Task: estimate the r2SCAN+rVV10 result for Co2SeI2 (I-4m2, #119).
Answer: highest magnetic moment on any atom 2.30 μ_B, saturation magnetization 0.00 T and E(lowest non-FM order) − E(FM) -135 meV per magnetic atom

Q: What does DFT-r2SCAN give for Li8Tc6O25 (P1, #1)?
A: The atomic volume is 13 Å³ per atom.

Q: What does DFT-r2SCAN give for Fe4RhP (P-3m1, #164)?
A: The crystal density is 8.32 g cm⁻³, the formation energy with respect to competing phases is 148 meV atom⁻¹, the cohesion energy is 4.73 eV/atom and the DOS at the Fermi level is 0.49 per eV per atom.

Task: estimate the r2SCAN+rVV10 result for Tl2SnS3 (C2/m, #12).
Answer: atomic volume 27 Å³ per atom
As measured, it has a volume of 27.15 Å³/atom (diffraction).

Q: What does a test of r2SCAN+U's magnetic order (no splitting calculated) give for LiFeF5 (C2/c, #15)?
A: The mean altermagnetic spin-splitting energy calculated with the HSE06 hybrid functional is 0.000 eV.

Q: What does DFT-r2SCAN give for Cu3Cl4 (P2_1/c, #14) (remark: the magnetic order is undecided)?
A: The highest magnetic moment on any atom is 0.34 μ_B, the saturation magnetization is 0.08 T, the magnitude of the spin polarisation of the Fermi-level density of states is 99 % and the E(lowest non-FM order) − E(FM) is 2 meV per magnetic atom.

Task: estimate the DFT-r2SCAN result for CsCr5Te3Se5 (Cm, #8).
Answer: crystal density 5.59 g cm⁻³, cohesion energy 3.49 eV/atom and DOS at the Fermi level 0.042 per eV per atom

Q: What does DFT-PBE give for GeSi2O6 (I2_12_12_1, #24)?
A: The ΔEf is -2.4 eV/atom.

Q: What does DFT-r2SCAN give for Ba3Sn2O5S2 (I4/mmm)?
A: The ΔEf is -2.3 eV/atom.

Q: What does DFT-PBE give for EuCo2Al9 (P6/mmm, #191)?
A: The highest magnetic moment on any atom is 6.86 μ_B, the saturation magnetization is 0.39 T, the magnitude of the spin polarisation of the Fermi-level density of states is 30 % and the E(lowest non-FM order) − E(FM) is 0.0 meV per magnetic atom.

Q: What does a learned potential, which relaxed it where DFT didn't give for Rb3CuSnO5 (P2_1/m, #11)?
A: The volume V from ML-potential-only geometry optimization is 19.85 Å³ per atom, the ML-potential formation energy at its own relaxed geometry is -1.488 eV/atom and the MLIP hull distance at the MLIP-optimized geometry is 71 meV atom⁻¹.

Q: What does r2SCAN+U give for tetragonal spinel FeCr2O4?
A: The ΔEf is -2.2 eV/atom.
Measurements on FeCr2O4 (chromite, Fd-3m) find a formation enthalpy of -1444.7 kJ/mol (298 K).

Q: What does r2SCAN+D4 give for NbSiSeBr7 (C2) (no spin)?
A: The crystal density is 3.98 g cm⁻³.

Task: estimate the r2SCANh result for SrLu2O4 (Cmcm).
Answer: net spin moment 0.0 μB per atom

Task: estimate the r2SCAN+rVV10 result for FrBa2BiAt2 (P-3m1, #164).
Answer: net spin moment 0.0 μB per atom

Task: estimate the DFT-r2SCAN result for KBiO2 (C2/c).
Answer: atomic volume 19 Å³ per atom
When it is measured, the volume is 18.92 Å³/atom (diffraction).

Task: estimate the DFT-PBE result for SrLaO2I (Cmcm).
Answer: calculated Eg 3.4 eV

Task: estimate the r2SCAN+U result for RbPdCrF6 (Pnma, #62).
Answer: ΔEf -2.6 eV/atom

Q: What does HSEsol give for BaY2Se4 (C2/m, #12)?
A: The ΔEf is -2.2 eV/atom.

Task: estimate the DFT-HSE06 result for GaTeI (Pnnm).
Answer: calculated Eg^dir 2.37 eV

Task: estimate the DFT-r2SCAN result for MnNi3H (P63/mmc).
Answer: calculated Eg 0.0 eV

Task: estimate the r2SCAN+rVV10 result for C4H8S2 (P-1).
Answer: crystal density 1.45 g cm⁻³, formation energy with respect to competing phases 78 meV atom⁻¹ and cohesion energy 4.08 eV/atom

Task: estimate the r2SCAN+U result for Fe2VO5 (Cmc21).
Answer: crystal density 4.48 g cm⁻³ and formation energy with respect to competing phases 45 meV atom⁻¹

Q: What does DFT-r2SCAN give for CaGeF6 (P42/mcm)?
A: The electronic part of the relative permittivity at the r²SCAN level is 2.17.